Calculated properties

B19 AuTi (+0.5% biaxial strain in the (001) plane) was studied in AM05, where its computed band-gap energy equals 0.00 eV. Within r²SCAN-L, AsO₆SbSc₂ (R3m) (+0.8% biaxial strain in the (10-10) plane) is found to have a computed band-gap energy of 3.74 eV. CuInO₃SSr₂ (P4/nmm) (-0.8% biaxial strain in the (001) plane) was studied in HSE06, where its computed band-gap energy equals 2.03 eV. In the lab, unstrained CuInO3SSr2 (P4/nmm) shows a band gap of 2.29 eV (powder, diffuse reflectance). Within HSE12s, Ag₂LaY₃ (P4/mmm) is found to have a computed band-gap energy of 0.00 eV. O₃SrZr (Pnma) was studied in HSE06, where its computed band-gap energy equals 5.32 eV. MoTa₂ (Fmmm) was studied in SOGGA, where its computed band-gap energy equals 0.00 eV. Within HSE06, Ag₂HgSe₃SiTe (Cm) (+1.5% biaxial strain in the (001) plane, other dimensions held) is found to have a computed band-gap energy of 0.71 eV. Tl3TeBr (C2/m) was studied in WC, where its computed band-gap energy equals 0.42 eV. Within HSEsol, CoO₆PbRu (P312) (at 4 GPa) (remark: doubtful) is found to have a computed band-gap energy of 1.06 eV. Ti3S2Te4 (P3m1) was studied in HSE06, where its computed band-gap energy equals 0.00 eV. AgAu₅Fr₂S₄ (P1̄) was studied in HSE06, where its computed band-gap energy equals 2.42 eV. Within vdW-DF, zinc-blende MgSe (F-43m) (+3% biaxial strain in the (001) plane) is found to have a computed band-gap energy of 2.47 eV. Experiment gives unstrained MgSe (zincblende, F-43m) a band gap of 4.0 eV.